Formula & Space group & System & Method & Remark & Result & experiment \\
\hline
Pb4SSe3 & Imma & - & SCAN & - & mean electron mass 0.14 electron masses & - \\
RuIr & P-6m2 & -3% biaxial strain in the (0001) plane, other dimensions held & r²SCAN+rVV10 & - & density of states within about 0.2 eV of the Fermi level 0.810 states/eV per atom; mean Fermi velocity 6.187 10⁵ m/s; energy relative to the unstrained cell 77.67 meV/atom; mean in-plane stress, positive in tension -32.52 GPa & - \\
tetragonal YSc2AlN4 & I4/mmm & - & PBEsol & - & density 4.750 g/cm³; mean distance to the nearest neighbour 2.142 Å; lattice constant a 4.567 Å; lattice constant c 8.779 Å; mean distance from the Al site to its 6 nearest neighbours 2.197 Å & - \\
hexagonal Pt6TaGeSi & P-6 & - & LDA & doubtful: it includes the strain energy of another functional's geometry & energy of formation -0.44 eV per atom & - \\
tetragonal Au3Na5O4 & I4/mmm & - & optB88-vdW & doubtful: the gap is so narrow that the bands may be crossed or inverted & calculated smallest direct gap 0.183 eV & - \\
trigonal NiAgIn & P3m1 & uniaxially strained by +2% along [1-100] & PBE & - & density of states within about 0.2 eV of the Fermi level 0.470 states/eV per atom & - \\
rhombohedral Er2CuAl3 & R-3m & uniaxially strained by -0.8% along [0001] & LDA & - & lattice constant a 5.432 Å; lattice constant c 12.58 Å; density 7.426 g/cm³; mean distance to the nearest neighbour 2.767 Å; shortest distance from Cu to its first shell of neighbours 2.618 Å; longest distance from Cu to its first shell of neighbours 2.618 Å & - \\
perovskite KTaO3 & - & - & PBE & - & volume 12.8 Å³ per atom & volume = 12.69 Å³/atom (298 K, diffraction) \\
tetragonal CoNi & P4/nmm & - & LDA & - & density of states within about 0.2 eV of the Fermi level 1.302 states/eV per atom; spin polarisation near the Fermi level -71.15 %; largest spin moment on one atom 1.575 μB & CoNi (alloy, Fm-3m): ordered moment = 1.8 μB (for Co, neutron diffuse scattering) \\
NaF & Fm-3m & on the lattice of AgF & PET-OMAD-S (machine-learned potential) & - & shear modulus (Hill average) 20.56 GPa; Young's modulus (Hill average) 48.07 GPa; elastic constant C11 43.15 GPa; elastic constant C12 14.73 GPa; elastic constant C44 26.33 GPa; Poisson's ratio (Hill average) 0.169 & unstrained NaF (Fm-3m): shear modulus = 31.4 GPa, Young's modulus = 79.01 GPa (single crystal), C11 = 97 GPa, Poisson's ratio = 0.236 (isotropic average of measured elastic constants); unstrained NaF (NaCl type, Fm-3m): C12 = 23.8 GPa (single crystal, 300 K, adiabatic), C44 = 28.2 GPa (single crystal, 298 K) \\
trigonal Ga2Al2N3As & P3m1 & uniaxially strained by +2% along [11-20] & PBEsol+D3 & - & volume 13.3 Å³ per atom & - \\
Ru2Cu & Fm-3m & - & PBEsol & - & density of states within about 0.2 eV of the Fermi level 1.434 states/eV per atom; mean Fermi velocity 3.580 10⁵ m/s & - \\